1. TaWN2 (space group P3m1), +1% uniaxial strain along [0001]: r²SCAN V/N 12.5 A^3/atom
2. ordered Cd0.5Zn0.5WO4 (space group P2): CHGNet 0.3.0 (machine-learned potential) V/N 12.4 A^3/atom
3. CsMn2P2 (space group I4/mmm), biaxially strained by -2.25% in the (110) plane: PET-OMat-S (machine-learned potential) V/N 20.8 A^3/atom; vs experiment: unstrained CsMn2P2 (I4/mmm): volume = 23.87 Å³/atom (diffraction)
4. Rh2O3(II)-type aluminium oxide: r²SCAN V/N 8.3 A^3/atom; vs experiment: Al2O3 (R-3c): volume = 8.47 Å³/atom (300 K, diffraction)
5. RuNi4Si10 (space group Immm): GGA-PBE V/N 13.7 A^3/atom
6. ordered NaPbCl1.5I1.5 (space group P-4m2), pressurized to 1 GPa: PET-OMat-S+D3(BJ) (machine-learned potential) V/N 38.9 A^3/atom
7. W6Mo (space group Fmmm), biaxially strained by -2% in the (010) plane: GFN1-xTB (tight binding) V/N 16.9 A^3/atom
8. InSe (indium monoselenide) (space group P63/mmc): PBE+D3(BJ) V/N 25.1 A^3/atom
9. Ni5CuSb2 (space group Amm2): revPBE V/N 13.8 A^3/atom
10. ordered MgZr0.5Ti0.5O3 (space group P4/mmm), pressure: 5 GPa, input structure: P4/mmm: DFT-LDA V/N 11.7 A^3/atom
11. alpha-gallia, pressurized to 6 GPa: PBE+D3(BJ) V/N 9.8 A^3/atom; vs experiment: Ga2O3 (C2/m) at ambient pressure: volume = 10.44 Å³/atom (273 K, diffraction)
12. SnSi4Ge5 (space group Cm), -2% uniaxial strain along [001]: GGA-PBEsol V/N 22.2 A^3/atom
13. ordered PbTi0.5Hf0.5O3 (space group P4/mmm): MACE-MPA-0 (machine-learned potential) V/N 13.5 A^3/atom
14. VWN2 (space group Imm2): GGA-PBE V/N 9.5 A^3/atom
15. wurtzite zinc(II) sulfide (space group P63mc): PBEsol+D3(BJ) V/N 18.7 A^3/atom; vs experiment: volume = 19.81 Å³/atom (diffraction)
16. galena (PbS) (space group Fm-3m), +2.4% uniaxial strain along [111]: GGA-PBEsol V/N 25.8 A^3/atom; vs experiment: unstrained PbS (Fm-3m): volume = 25.98 Å³/atom (200 K, diffraction)
17. LaYSc2O6 (space group Cm), biaxially strained by +2% in the (001) plane: SevenNet-0 (machine-learned potential) V/N 13.8 A^3/atom
18. Ru9Rh (space group P-6m2): GGA-PBEsol V/N 13.3 A^3/atom
19. parascandolaite (potassium magnesium trifluoride): PBE+D4 V/N 13.4 A^3/atom; vs experiment: volume = 12.70 Å³/atom (diffraction)
20. Ba3BPO7 (space group P63mc), +1.5% uniaxial strain along [0001]: GGA-PBE V/N 16.7 A^3/atom
21. ordered SnS0.5Te0.5 (space group Pm), biaxially strained by +1.5% in the (010) plane: GGA-PBEsol V/N 29.6 A^3/atom
22. Hg3S2Se (space group Cm): r²SCAN V/N 27.3 A^3/atom
23. Pb2HfRuO6 (space group Fm-3m), +0.75% uniaxial strain along [110]: MACE-MPA-0 (machine-learned potential) V/N 13.6 A^3/atom
24. Mn2CuAuIn8 (space group P422): PET-OMat-S (machine-learned potential) V/N 20.7 A^3/atom